Calculated properties

With DFT-r2SCAN, we obtain for Ag2LiPdZr8 in I4/mmm, tetragonal (+3% shear strain between [100] and [001]) a wavenumber of the lowest-lying optical phonon at the Brillouin zone centre (negative if imaginary) of 20.87 cm-1. Calculations on MoPt2-type VPt2 in Immm with DFT-PBEsol (remark: without LO-TO splitting) yield a highest optical phonon frequency at Γ of 234 cm-1. With DFT-PBEsol, we obtain for F6GaInMn in P312, trigonal a total magnetic moment per atom of 0.56 μB/atom. In the lab, Ag2FeS4Sn (I-42m) shows a formation enthalpy of -0.4473 eV/atom (powder, 298 K, solid-state EMF at 450-514 K). With MACE-MPA-0 (machine-learned potential), we obtain for Ag2FeS4Sn in Fmm2, orthorhombic an E_f of -0.26 eV atom⁻¹.